DFT results

* kesterite-type CZTS, uniaxial [001] strain of -3%: vdW-DF-cx (remark: doubtful: the gap is so narrow that the bands may be crossed or inverted) calculated band gap 0.14 eV
* AgAlO2 [P63/mmc], +2.25% shear strain between [11-20] and [0001]: DSH calculated band gap 3.34 eV; vs expt.: unstrained AgAlO2 (Pna21): band gap 2.95 eV (powder)
* AgLaPtAu [R3m]: GGA-PBEsol calculated band gap 0.00 eV
* Zn2STe [P3m1, #156], (11-20) in-plane biaxial strain of -2.4%: HSE calculated band gap 1.16 eV; vs expt.: unstrained ZnS0.5Te0.5 (alloy): band gap 2.36 eV
* intermetallic BaSr2Ca3 [P4/mmm, #123]: HSE12s calculated band gap 0.00 eV
* In5N2AsSb2 [R3m, #160]: HSE calculated band gap 0.00 eV
* InAl2As3 [I-4m2]: TPSS calculated band gap 1.13 eV
* hexagonal MnPtGa [P63/mmc, #194]: r²SCAN calculated band gap 0.00 eV